In experiments on BN (cubic, F-43m) at ambient pressure, the electronic permittivity is 4.5 (300 K). In experiments on BN (hexagonal layered (hBN), P63/mmc) at ambient pressure, the size of the birefringence is 0.9 (single crystal, at 250 nm, optically negative, imaging spectroscopic ellipsometry). In experiments on BN (zincblende, F-43m) at ambient pressure, the refractive index is 2.117 (visible range). Within PBEsol, zinc-blende BN (at 1.5 GPa) is found to have an ε∞ (isotropic average) of 4.628, a directionally averaged long-wavelength refractive index of 2.151 and an optical birefringence (extraordinary minus ordinary) of 0.000.
Within PBE+D3(BJ), MgZnO2 in P3m1 (+3% biaxial strain in the (0001) plane) is found to have an ε∞ (isotropic average) of 3.828 and a directionally averaged long-wavelength refractive index of 1.956.
In experiments on CdS (P63mc) at ambient pressure, the electronic permittivity is 5.27 (298 K). In experiments on CdS (greenockite, P63mc) at ambient pressure, the refractive index is 2.5. wurtzite CdS (at 4 GPa) was studied in PBE (remark: doubtful), where its ε∞ (isotropic average) equals 6.043 and its directionally averaged long-wavelength refractive index equals 2.458.
Zn3Ga2O6 in R3m was studied in PBE (remark: doubtful), where its ε∞ (isotropic average) equals 4.823 and its directionally averaged long-wavelength refractive index equals 2.196.
Within PBE, CsRbZrCl6 in F-43m is found to have an ε∞ (isotropic average) of 2.776.
In the lab, unstrained KTaO3 (Pm-3m) shows an electronic permittivity of 4.592 and a refractive index of 2.14 (single crystal, long-wavelength electronic limit n_inf, extrapolated). cubic perovskite KTaO3 (-4.5% uniaxial strain along [111], other dimensions held) was studied in PBE, where its ε∞ (isotropic average) equals 5.423, its directionally averaged long-wavelength refractive index equals 2.329 and its optical birefringence (extraordinary minus ordinary) equals -0.037.
Experiment gives HgI2 (P42/nmc) a refractive index of 2.5 (at 589 nm). red HgI2 was studied in LDA (remark: doubtful), where its ε∞ (isotropic average) equals 6.705 and its directionally averaged long-wavelength refractive index equals 2.589.
H4AsF in P63mc was studied in PBE, where its ε∞ (isotropic average) equals 1.644, its directionally averaged long-wavelength refractive index equals 1.282 and its optical birefringence (extraordinary minus ordinary) equals 0.084.
CdZnSe2 in Pmn21 (on the lattice of CdZnS2) was studied in PBE (remark: doubtful), where its ε∞ (isotropic average) equals 7.161 and its directionally averaged long-wavelength refractive index equals 2.676.
GeSi3O8 in C2/m (-1% biaxial strain in the (100) plane) was studied in PBE, where its ε∞ (isotropic average) equals 3.632 and its directionally averaged long-wavelength refractive index equals 1.906.
Janus SnSSe in P3m1 (-2.4% biaxial strain in the (0001) plane) was studied in r2SCAN+D3(BJ), where its ε∞ (isotropic average) equals 8.524.
In the lab, MgSb2O6 (P42/mnm) shows a refractive index of 1.885 (bystromite, at 589 nm). MgSb2O6 in P42/mnm was studied in PBEsol (remark: doubtful), where its ε∞ (isotropic average) equals 4.217 and its directionally averaged long-wavelength refractive index equals 2.054.
Measurements on GaP (F-43m) find a refractive index of 3.31 (visible). Measurements on GaP (cubic, F-43m) find an electronic permittivity of 9.1. GaP in R-3m was studied in PBEsol (remark: doubtful), where its ε∞ (isotropic average) equals 12.61 and its directionally averaged long-wavelength refractive index equals 3.550.
In experiments on unstrained ZnSiAs2 (I-42d), the electronic permittivity is 10.308 (in the basal plane). In experiments on unstrained ZnSiAs2 (chalcopyrite, I-42d), the refractive index is 3.19 (at 10600 nm). Within PBEsol, chalcopyrite ZnSiAs2 in I-42d (-3% biaxial strain in the (100) plane, other dimensions held) (remark: doubtful) is found to have an ε∞ (isotropic average) of 12.46 and a directionally averaged long-wavelength refractive index of 3.529.
Within LDA, SrHfO3 in R3m is found to have an ε∞ (isotropic average) of 4.367, a directionally averaged long-wavelength refractive index of 2.090 and an optical birefringence (extraordinary minus ordinary) of -0.001.
In experiments on NaBr (Fm-3m), the electronic permittivity is 2.62 (square of refractive index, labelled sodium D line) and the refractive index is 1.6412 (at 589.3 nm). Within PBE, rock-salt NaBr in Fm-3m is found to have an ε∞ (isotropic average) of 2.834, a directionally averaged long-wavelength refractive index of 1.684 and an optical birefringence (extraordinary minus ordinary) of 0.000.
MgZn2O3 in P-3m1 was studied in r2SCAN, where its ε∞ (isotropic average) equals 4.141.
Within PBEsol, InAlCdO4 in R3m (remark: doubtful) is found to have an ε∞ (isotropic average) of 4.644 and a directionally averaged long-wavelength refractive index of 2.155.
Within PBEsol, AgTlI2 in I4/mcm (remark: doubtful) is found to have an ε∞ (isotropic average) of 7.250 and a directionally averaged long-wavelength refractive index of 2.693.
Within PBEsol, Ba2ScTaO6 in Pmm2 (remark: doubtful) is found to have an ε∞ (isotropic average) of 5.141 and a directionally averaged long-wavelength refractive index of 2.267.
In the lab, Si3N4 (P63/m) shows an electronic permittivity of 4. beta-Si3N4 (started as P63) was studied in LDA, where its ε∞ (isotropic average) equals 4.301.
When unstrained Se (gray (trigonal), P3121) is measured, the electronic permittivity is 7 (in the basal plane, high frequency). When unstrained Se (hexagonal, P3121) is measured, the refractive index is 2.9 (at 4000 nm, in the basal plane). Within PBE+D3(BJ), trigonal Se in P3221 (+2.4% biaxial strain in the (0001) plane, other dimensions held) (remark: doubtful) is found to have an ε∞ (isotropic average) of 17.61 and a directionally averaged long-wavelength refractive index of 4.197.
Within PBE, ZnSnO3 in R3c (+1% biaxial strain in the (0001) plane) (remark: doubtful) is found to have an ε∞ (isotropic average) of 5.160 and a directionally averaged long-wavelength refractive index of 2.272.
In experiments on ZnO (wurtzite, P63mc) at ambient pressure, the electronic permittivity is 3.75. Within PBEsol, wurtzite ZnO (at 8 GPa) (remark: doubtful) is found to have an ε∞ (isotropic average) of 5.408.
Within PBE, MgCdZnO3 in Imm2 (-1.5% uniaxial strain along [100]) (remark: doubtful) is found to have an ε∞ (isotropic average) of 5.082 and a directionally averaged long-wavelength refractive index of 2.254.
Within PBE, InGa5P6 in Cm (+3% biaxial strain in the (001) plane, other dimensions held) (remark: doubtful) is found to have an ε∞ (isotropic average) of 11.77 and a directionally averaged long-wavelength refractive index of 3.431.
Al4AsPSb2 in Pm was studied in PBE (remark: doubtful), where its ε∞ (isotropic average) equals 10.80 and its directionally averaged long-wavelength refractive index equals 3.286.
Within PBE+D3(BJ), MoSSe in P-6m2 (+1.6% biaxial strain in the (0001) plane) (remark: doubtful) is found to have an ε∞ (isotropic average) of 14.02.
When BiOBr (layered BiOBr, P4/nmm) is measured, the refractive index is 2.2 (nanostructure, at 1550 nm, in the basal plane, spectral ellipsometry). Within r2SCAN+D4, BiOBr in Pnma is found to have an ε∞ (isotropic average) of 5.745 and a directionally averaged long-wavelength refractive index of 2.397.
BiYO2Te in I4mm (+2.4% uniaxial strain along [100], other dimensions held) was studied in PBE+D3(BJ) (remark: doubtful), where its ε∞ (isotropic average) equals 11.60.
Within PBE+D3(BJ), alpha-ZrNI (remark: doubtful) is found to have an ε∞ (isotropic average) of 6.699 and a directionally averaged long-wavelength refractive index of 2.588.
Within PBE, Na2NiO2 in Immm (remark: doubtful) is found to have an ε∞ (isotropic average) of 4.821 and a directionally averaged long-wavelength refractive index of 2.196.